First-principles data

1. AlGa₅In₂N₈ (space group No. 8), +1.5% biaxial strain parallel to (100): DFT-PBE theoretical smallest direct gap 0.991 eV
2. Ta₂NaO₅ (space group No. 65): DFT (r2SCAN) formation energy -2.82 eV per atom
3. ScBN2 (space group R3m): PET-OMat-S (machine-learned potential) lowest optical phonon at the zone centre (negative if imaginary) -112.5 cm⁻¹
4. Pb3HfTi2O9 (space group Cm): DFT (LDA) mean distance from the Hf site to its 6 nearest neighbours 2.061 Å
5. PtHfTe₄ (space group No. 10): MACE-MPA-0 (machine-learned potential) (remark: doubtful: it includes the strain energy of another functional's geometry) formation energy -0.52 eV per atom
6. ZrS3 (space group P21/m), on the lattice of TiS3: hybrid DFT (HSE06) (remark: doubtful: the step to a band edge, which was taken from another method's bands, may not hold here) theoretical band gap 0.96 eV; vs measured: unstrained ZrS3 (monoclinic, P21/m): optical gap = 2.17 eV (single crystal, optical transmission)
7. PdBi (space group No. 194), under uniaxial strain of +0.8% in the [11̄00] direction: DFT-PBEsol mean transverse strain -0.334 %
8. β-Si3N4 (space group P63/m), at 9 GPa: GFN1-xTB (tight binding) hole mass (harmonic mean over directions) 1.617 m_e
9. B-α SnCsI₃: DFT-PBEsol theoretical smallest direct gap 0.450 eV
10. CuIrMn₂ (space group No. 47), under uniaxial strain of +2.4% in the [100] direction: DFT-PBE volume 13.3 Å³ per atom
11. Mg3CdZn4O8 (space group Pm), +2.4% biaxial strain in the (001) plane: HSE06@PBE theoretical smallest direct gap 2.976 eV
12. MgCdZnO3 (space group P1), P1 order with 69% unlike pairs: SevenNet-l3i5 (machine-learned potential) transverse speed of sound in a polycrystal 2.546 km/s, elastic Debye temperature 356.3 K
13. NiCoFe (space group No. 107), under 16 GPa pressure: DFT (LDA) density of states at the Fermi level 1.195 states/eV per atom, mean Fermi velocity 2.706 10⁵ m/s, spin polarisation near the Fermi level -60.76 %, largest spin moment on one atom 2.300 μB
14. MgSn3Zn2O6 (space group Pm), -1.5% biaxial strain in the (001) plane: PBE+D3(BJ) longest distance from O to its first shell of neighbours 2.305 Å, strain normal to the (001) plane 1.176 %
15. MoTiTe₄ (space group No. 187): rev-vdW-DF2 lattice constant a 3.623 Å, lattice constant c 13.76 Å, density 6.944 g/cm³, mean distance to the nearest neighbour 2.756 Å, shortest distance from Mo to its first shell of neighbours 2.747 Å, longest distance from Mo to its first shell of neighbours 2.747 Å
16. NbYO₄ (space group No. 115), under 4 GPa pressure: DFT (r2SCAN) theoretical band gap 2.09 eV; vs measured: NbYO4 (monoclinic fergusonite, C2/c) at ambient pressure: band gap = 4.55 eV (powder, UV-vis diffuse reflectance)
17. Co₂TiZrSb₂ (space group No. 115): DFT (LDA) (remark: doubtful) electron effective mass 1.79 electron masses
18. Bi₂Pb₂Te₅ (space group No. 8): DFT-PBEsol mean distance from the Pb site to its 6 nearest neighbours 3.199 Å
19. Al₂SeS (space group No. 187), +0.75% biaxial strain parallel to (0001): GW (G0W0@PBE) theoretical smallest direct gap 3.391 eV
20. Cs3TiF7 (space group P4/mbm): PET-MAD-S 1.6 (machine-learned potential) volume 20.2 Å³ per atom; vs measured: volume = 20.60 Å³/atom (diffraction)
21. ZrSi₂Ge₃ (space group No. 119): SevenNet-l3i5 (machine-learned potential) (remark: without LO-TO splitting) highest zone-center phonon 369 cm⁻¹
22. NbHfCaLiO₆ (space group No. 216): DFT-PBEsol lattice constant a 7.992 Å, density 5.392 g/cm³, mean distance to the nearest neighbour 2.142 Å
23. TaNb₃N₄ (space group No. 221): DFT (r2SCAN) volume 10.9 Å³ per atom
24. Ga₇InTe₃Se₅ (space group No. 156): PET-MAD-S 1.6+D3(BJ) (machine-learned potential) volume 27.2 Å³ per atom
25. HfSSe (space group No. 186): DFT (r2SCAN) theoretical smallest direct gap 1.106 eV
26. BiInAu₃ (space group No. 10), -1% biaxial strain parallel to (001): DFT-PBEsol volume 22.2 Å³ per atom
27. ZrHfO₄ (space group No. 7), -2.4% biaxial strain parallel to (001): PET-OMAD-S (machine-learned potential) volume 10.7 Å³ per atom
28. Al₂InScN₄ (space group No. 111), keeping the ScGaAl₂N₄ lattice: DFT-PBEsol mean distance to the nearest neighbour 1.919 Å, mean distance from the In site to its 4 nearest neighbours 2.091 Å
29. Co4Rh3Al7 (space group P3m1): DFT-PBE volume 13.6 Å³ per atom
30. Co₄ZrSc (space group No. 216): DFT (r2SCAN) theoretical band gap 0.00 eV
31. cotunnite-type BaH₂: DFT (r2SCAN) bulk modulus 32 GPa
32. SnVS₄ (space group No. 12): DFT (r2SCAN) magnetic moment 0.17 μB per atom